Crystal; Space group; lab value; Functional; Result
PSeBr; P2_1/c; -; r²SCAN+rVV10; formation energy -0.20 eV/atom
rock-salt ZnO; Fm-3m; ZnO (wurtzite, P63mc): band gap 3.2 eV; HSE06; calculated least direct gap 3.96 eV
Zr2Sc7N6; P-31m; -; r²SCAN+rVV10; formation energy -1.78 eV/atom
TaSbO4; Pna2_1; band gap 3.7 eV (powder, diffuse reflectance); r2SCAN; calculated least direct gap 3.47 eV